Computed values

Calculations on La<sub>2</sub>CI<sub>2</sub> (R-3m, rhombohedral) with r²SCAN+rVV10 yield a volume of 32 A^3/atom.

With r²SCAN, we obtain for CrB-type HfAl a volume of 19 A^3/atom.

Calculations on TlAlF<sub>6</sub> (P2<sub>1</sub>/c, monoclinic) with r²SCAN+rVV10 yield a volume of 13 A^3/atom.

Calculations on CaZrTeO<sub>6</sub> (P312, trigonal) with r²SCAN yield a volume of 14 A^3/atom.

Calculations on Lu<sub>2</sub>NiPdAl<sub>4</sub> (Amm2, orthorhombic) (spin-paired calculation) with r²SCAN yield a volume of 18 A^3/atom.

Calculations on L12 Pd<sub>3</sub>Pb with r²SCAN yield a volume of 17 A^3/atom. When it is measured, the volume is 16.16 Å³/atom (diffraction).

Calculations on Gd<sub>4</sub>Ir<sub>3</sub>Pd (Im-3m, cubic) with r²SCAN yield a volume of 21 A^3/atom.

With r²SCAN, we obtain for LiZn2GaO4 (I-42m) a volume of 11 A^3/atom.

With r²SCAN+rVV10, we obtain for B<sub>2</sub>AsP (I-42d, tetragonal) a volume of 13 A^3/atom.

Calculations on LiPtBi (P4/nmm, tetragonal) with r²SCAN+rVV10 yield a volume of 19 A^3/atom.

Calculations on Rb<sub>2</sub>PtH<sub>6</sub> (Fm-3m, cubic) with r²SCAN yield a volume of 17 A^3/atom.

Calculations on Cu3Br2Cl (C2/m) with r²SCAN+rVV10 yield a volume of 21 A^3/atom.

Calculations on Ru<sub>2</sub>Pd<sub>2</sub>Pt (P-3m1, trigonal) with r²SCAN yield a volume of 14 A^3/atom.

With r²SCAN, we obtain for PuPdSi<sub>3</sub> (I4mm, tetragonal) a volume of 17 A^3/atom.

With GGA-PBE, we obtain for BaAgGe (Immm, orthorhombic) a volume of 30 A^3/atom.

With r²SCAN+rVV10, we obtain for CsLuO2 (P63/mmc) a volume of 17 A^3/atom.